crystal & space group & system & theory & remark & result & measured \\
\hline
MoZrTe$_4$ & Pmmn & - & rVV10 & - & cell volume per atom 28.7 Å^3/atom & - \\
InTi$_8$ & I4/mmm & - & DFT-HSE06 & - & calculated VBM–CBM gap 0.00 eV & - \\
SnTi$_2$Sr$_3$O$_9$ & P-3m1 & [11-20] axis strained by -3.6%, remaining dimensions unchanged & DFT-r2SCAN & - & low-frequency dielectric constant 62.5 & - \\
Ti$_2$Hf & P6/mmm & - & r²SCAN+SOC & - & density of electronic states g(E) within roughly 0.2 eV on either side of the Fermi level 0.772 states/eV per atom; Fermi velocity averaged over the Fermi surface 2.457 10⁵ m/s & - \\
PtReHfSe$_6$ & P3m1 & - & r²SCAN+rVV10+SOC & - & net magnetization 0.27 μ_B/atom & - \\
GaFe$_3$Si$_2$ & P6/mmm & +1.6% (0001) biaxial strain & HSE03 & - & net magnetization 0.00 μ_B/atom & - \\
BiTlMgCl$_6$ & P312 & - & rMS-RPBEl & - & harmonic average of the effective mass of holes over crystal directions 3.345 m_e & - \\
MgCaCs$_2$As$_2$ & P-4m2 & - & DFT-PBEsol & - & B$_0$ 23 GPa & - \\
In$_5$ScN$_6$ & P3m1 & - & DFT-PBEsol & doubtful: the gap is so narrow that the bands may be inverted & electron effective mass m* 0.07 m_e & - \\
Al$_2$RuNi & I-4m2 & - & DFT-HSE06 & doubtful: the cell is unstable against strain in DFT & elastic stiffness c11 70.55 GPa; elastic stiffness c12 390.3 GPa; elastic stiffness c13 127.5 GPa; elastic stiffness c33 261.3 GPa; elastic stiffness c44 65.84 GPa & - \\
CoSi$_2$ & P4/mmm & - & rVV10 & - & E$_f$ -0.22 eV atom⁻¹ & CoSi2 (Fm-3m): formation enthalpy = -24.6 kcal/mol, or -0.356 eV/atom (298 K) \\
BiK$_2$CsF$_6$ & R3 & - & DFT-HSE06 & without LO-TO splitting & highest Γ-point phonon frequency 423 cm^-1 & - \\
CdIn$_2$F$_4$ & I4/mmm & +3.6% (001) biaxial strain & optB88-vdW & - & calculated VBM–CBM gap 1.34 eV & - \\
trigonal ordered GeS$_{0.5}$Se$_{0.5}$Te & P3m1 & - & r²SCAN+rVV10 & without LO-TO splitting & highest Γ-point phonon frequency 316 cm^-1 & - \\
Nb6VPt & Pm-3 & - & DFT-HSE06 & - & cell volume per atom 17.0 Å^3/atom & - \\
RhCu2Ag2 & C2/m & - & DFT-r2SCAN & - & E$_f$ 0.17 eV atom⁻¹ & - \\
In$_2$Rh & Fm-3m & - & DFT-HSE06 & - & elastic stiffness c44 31.56 GPa; ν$_H$ 0.362; isotropic aggregate V$_P$ 4.110 km/s; speed of sound (shear waves, polycrystal) 1.909 km/s; θ$_D$ from elastic constants 232.0 K & - \\
SiSn & P6$_3$mc & - & DFT-HSE06 & - & cell volume per atom 27.1 Å^3/atom & - \\
cubic ZrO$_2$ & - & - & DFT-PBEsol & - & cell volume per atom 10.8 Å^3/atom & volume = 11.34 Å³/atom (diffraction) \\
L21 InCu$_2$Sc & - & +2% (001) biaxial strain & HSE12s & - & density of electronic states g(E) within roughly 0.2 eV on either side of the Fermi level 0.289 states/eV per atom; Fermi velocity averaged over the Fermi surface 7.275 10⁵ m/s; energy relative to the unstrained structure 4.390 meV/atom; mean in-plane stress σ$_∥$ (positive = tensile) 2.168 GPa & - \\
NbB$_4$ & Immm & - & DFT-r2SCAN & - & cell volume per atom 9.1 Å^3/atom & - \\
D019 Ti3In & P63/mmc & - & DFT-HSE06 & - & minimum optical phonon frequency ω$_{min}$ at the Γ point (imaginary modes negative) 85.95 cm^-1 & - \\
NiAuIn & Imma & - & OFR2 & - & cell volume per atom 18.0 Å^3/atom & - \\
ZnPdRhCd & F-43m & - & DFT-PBEsol & - & elastic stiffness c44 78.19 GPa; ν$_H$ 0.349; isotropic aggregate V$_P$ 4.717 km/s; speed of sound (shear waves, polycrystal) 2.271 km/s; θ$_D$ from elastic constants 308.9 K & - \\
NiNb$_2$ & I4/mcm & - & DFT-HSE06 & - & density of electronic states g(E) within roughly 0.4 eV on either side of the Fermi level 0.784 states/eV per atom; G$_{VRH}$ 59.90 GPa; E$_{VRH}$ 164.1 GPa; elastic stiffness c11 294.5 GPa; elastic stiffness c12 196.9 GPa; elastic stiffness c13 138.1 GPa & - \\
Sn$_3$CoMn$_2$ & Cmmm & - & DFT (LDA) & - & E$_f$ -0.02 eV atom⁻¹ & - \\
RhAgCs$_2$Cl$_6$ & P-3m1 & +2% (10-10) biaxial strain & DD-RSH-CAM+SOC & - & calculated VBM–CBM gap 5.31 eV & - \\
NiAs-type MgTe & P6$_3$/mmc & (0001) in-plane biaxial strain of +1.5%, no out-of-plane cell relaxation & DFT-HSE06 & - & calculated smallest direct gap 2.361 eV & unstrained MgTe (F-43m): band gap = 3.5 eV (quoted in the Experimental column of Table 1) \\
CuInSn & P42/mmc & - & PET-OMat-S (machine-learned potential) & - & G$_{VRH}$ 18.43 GPa; E$_{VRH}$ 49.89 GPa; ΔE (vs. F-43m phase) 0.07 meV/atom; ν$_H$ 0.353; isotropic aggregate V$_P$ 3.307 km/s; speed of sound (shear waves, polycrystal) 1.576 km/s & - \\
MnPtCo & Imm2 & - & DFT-PBEsol & doubtful & E$_f$ -0.08 eV atom⁻¹ & - \\
W$_2$NbC$_2$N & Amm2 & - & DFT-PBEsol & - & isotropic aggregate V$_P$ 7.437 km/s; speed of sound (shear waves, polycrystal) 4.468 km/s; θ$_D$ from elastic constants 673.3 K & - \\
LaCu2Ga3 & P6/mmm & - & DFT-r2SCAN & - & E$_f$ -0.47 eV atom⁻¹ & - \\